- SiO2 (Ama2): GGA-PBEsol (remark: without LO-TO splitting) highest phonon wavenumber at q = 0 (without LO–TO splitting) 1184 1/cm [measured: SiO2 (P42/mnm): highest zone-centre phonon = 966.2 cm⁻¹ (Raman)]
- Cs2NaInI4 (P2/m, #10): GGA-PBEsol volume per atom 45.3 Å^3/atom
- Al2NP (R3m, #160), -4.5% biaxial strain parallel to (0001), zero out-of-plane strain: HSEsol strain energy 58.02 meV/atom, average of the two in-plane principal stresses (tension taken as positive) -16.08 GPa
- Rb2Mg2H4ClF (I4/mmm, #139): HSE calculated E_gap 3.09 eV
- ordered GaAs0.8Sb0.2 (R3m, #160): r²SCAN volume per atom 23.9 Å^3/atom
- Rb2Ag2ThO4 (C2/m, #12): r2SCAN+D4 εs 9.9
- ZrMoSiGe (Pmm2, #25): GGA-PBEsol (remark: without LO-TO splitting) highest phonon wavenumber at q = 0 (without LO–TO splitting) 375 1/cm
- Sc3SeP2 (Immm, #71): GGA-PBEsol density of electronic states g(E) within roughly 0.2 eV on either side of the Fermi level 0.287 states/eV per atom
- Pt2CdGa2 (P-3m1, #164): HISS calculated E_gap 0.00 eV
- Hf4AsGeN2 (P-6m2): r²SCAN ρ_calc 12.11 g/cc, nearest-neighbor distance averaged over all atoms 2.391 angstrom, lattice parameter a 3.343 angstrom, lattice parameter c 12.60 angstrom, average distance from the As site to its 12 nearest neighbors 3.014 angstrom
- AgPbBr3 (Pm, #6): MACE-MPA-0 (machine-learned potential) bulk modulus B0 16 GPa
- Zr6PtIn (Pm-3, #200): SCAN+rVV10 ΔHf -0.54 eV/atom
- PtPdSi (P4/nmm): HSE calculated E_gap 0.00 eV
- ZrAsSe (Immm, #71): GGA-PBEsol density of electronic states g(E) within roughly 0.2 eV on either side of the Fermi level 0.136 states/eV per atom, arithmetic mean of the Voigt and Reuss shear moduli 69.24 GPa, E_VRH 170.4 GPa, Voigt-Reuss-Hill Poisson ratio ν_VRH 0.230, longitudinal sound velocity vl (polycrystalline) 5.379 km/s, shear sound speed (polycrystalline) 3.184 km/s
- LaInSe2 (R3m): AM05 calculated E_gap 1.26 eV
- Sr2CuAg (P4/mmm, #123): r²SCAN density of electronic states g(E) within roughly 0.2 eV on either side of the Fermi level 0.748 states/eV per atom, Fermi-surface average of vF 5.046 10⁵ m/s, ħω_p (directional average) 5.429 eV, ħω_p,ab 5.394 eV, unscreened plasma frequency along c 5.499 eV, product of resistivity and electron mean free path, averaged over directions 11.56 10⁻¹⁶ Ω m²